Computed values

Q: What does HSE06 hybrid DFT give for Cu₂HgGeTe₂Se₂ (C2)?
A: The computed band-gap energy is 0.42 eV.

Task: estimate the HSE06 hybrid DFT result for TlOH·H₂O (Cmc2₁).
Answer: computed band-gap energy 4.05 eV

Task: estimate the HSE06 hybrid DFT result for SbS (P3̄m1).
Answer: computed band-gap energy 0.00 eV

Task: estimate the GW (G0W0 from HSE06) result for CdAlSbTe (R3m).
Answer: computed band-gap energy 2.13 eV

Task: estimate the HSE06 hybrid DFT result for hexagonal antiperovskite Ba₃SbN.
Answer: computed band-gap energy 1.43 eV

Task: estimate the HSE06 hybrid DFT result for C₂SF₆ (P2₁/m).
Answer: computed band-gap energy 6.47 eV

Task: estimate the HSE06 hybrid DFT result for SiAsS (P1̄).
Answer: computed band-gap energy 2.02 eV

Task: estimate the r2SCAN meta-GGA result for TiPdSi (Pnma).
Answer: computed band-gap energy 0.00 eV

Q: What does HSE06 hybrid DFT give for CuMgInTe3 (Cm)?
A: The computed band-gap energy is 1.36 eV.

Q: What does r2SCAN meta-GGA give for YNi₄Cu₈ (I4/mmm)?
A: The computed band-gap energy is 0.00 eV.

Task: estimate the HSE06 hybrid DFT result for Mg3WO6 (R3).
Answer: computed band-gap energy 4.94 eV

Task: estimate the DD-r²SCANH with spin-orbit coupling result for lanthanum borate (Pnma).
Answer: computed band-gap energy 8.08 eV

Q: What does HSE06 hybrid DFT give for CsDyCdSe₃ (Cmcm) (remark: 4f levels left out)?
A: The computed band-gap energy is 3.12 eV.
Experimentally, it has a band gap of 2.51 eV (single crystal, (001) face).

Q: What does HSE06 hybrid DFT give for barium dititanate (Pnma)?
A: The computed band-gap energy is 4.54 eV.
Measurements on BaTi2O5 (C2) find a band gap of 3.4 eV (single crystal, optical absorption edge).

Q: What does HSE06 hybrid DFT give for AgIn₂AsSe₂ (I4̄m2)?
A: The computed band-gap energy is 0.54 eV.

Task: estimate the HSE06 hybrid DFT result for BaCdOSe (Cmcm).
Answer: computed band-gap energy 2.18 eV